{"formula": "URuSb2", "sg": "P4/nmm", "xc": "PBEsol", "density [g/cm³]": 11.51, "mean distance to the nearest neighbour [Å]": 2.861, "lattice constant a [Å]": 4.316, "lattice constant c [Å]": 9.025, "mean distance from the Ru site to its 4 nearest neighbours [Å]": 2.712}
{"formula": "MnP-type NiGe", "case": "-1% strain applied along the [001] axis", "xc": "r2SCAN", "longest distance from Ni to its first shell of neighbours [Å]": 2.793, "mean transverse strain [%]": 0.297}
{"formula": "SrLaAgZn", "sg": "Pm", "case": "Pm order with 75% unlike pairs", "xc": "r2SCAN", "lattice constant a [Å]": 4.204, "lattice constant b [Å]": 4.881, "lattice constant c [Å]": 6.188, "density [g/cm³]": 5.624, "mean distance to the nearest neighbour [Å]": 3.048}
{"formula": "CuCoRu₂W₄", "sg": "Amm2", "case": "-1% strain applied along the [001] axis", "xc": "MACE-MPA-0 (machine-learned potential)", "energy relative to the unstrained cell [meV/atom]": 1.173, "uniaxial stress, positive in tension [GPa]": -2.655}
{"formula": "CoZrLiSi", "sg": "F4̄3m", "xc": "MACE-MPA-0+D3(BJ) (machine-learned potential)", "longitudinal speed of sound in a polycrystal [km/s]": 7.551, "transverse speed of sound in a polycrystal [km/s]": 4.298, "elastic Debye temperature [K]": 609.1}
{"formula": "C₈H₆BrN₃O₂", "sg": "P1̄", "xc": "rVV10", "volume [Å³/atom]": 10.6, "lab value": "volume = 11.27 Å³/atom (298 K, diffraction)"}
{"formula": "SnSi7", "sg": "P-4m2", "case": "on the lattice of GeSi7", "xc": "r2SCAN", "lowest optical phonon at the zone centre (negative if imaginary) [cm⁻¹]": 74.15}
{"formula": "TiWBa₂O₆", "sg": "Fm3̄m", "xc": "HSE06", "bulk modulus [GPa]": 188}
{"formula": "PbSn₃In₄Te₄", "sg": "Pm", "case": "at the lattice parameters of In₄PbGe₃Te₄", "xc": "r2SCAN+D3(BJ)", "calculated band gap [eV]": 0.00}
{"formula": "GaAl₅P₅As", "sg": "Pmm2", "case": "applied [001]–[010] shear of +6.75%", "xc": "GLLB-SC", "electron effective mass [m_e]": 0.34}
{"formula": "ordered Hf₁.₅Ti₀.₅O", "sg": "C2/m", "xc": "r2SCAN", "mean distance from the Ti site to its 3 nearest neighbours [Å]": 2.195}
{"formula": "Nb4GeC3", "sg": "P63/mmc", "xc": "r2SCAN", "calculated band gap [eV]": 0.00}
{"formula": "B₂NSb", "case": "2D slab, +0.75% equibiaxial in-plane strain", "xc": "PBEsol", "electron affinity [eV]": 4.44}
{"formula": "Sr3GeH2", "sg": "Cmcm", "xc": "PBEsol", "formation energy [eV/atom]": -0.53}
{"formula": "Zn₄RhIrSr₂", "sg": "Amm2", "case": "applied [001]–[100] shear of +3.38%", "xc": "HSE06", "density of states within about 0.2 eV of the Fermi level [states/eV per atom]": 0.428, "energy relative to the unstrained cell [meV/atom]": 1.149, "shear stress [GPa]": 0.503}
{"formula": "Y6N5F", "sg": "C2/m", "case": "-2% biaxial strain in the (001) plane", "xc": "optB88-vdW", "density of states within about 0.4 eV of the Fermi level [states/eV per atom]": 0.203}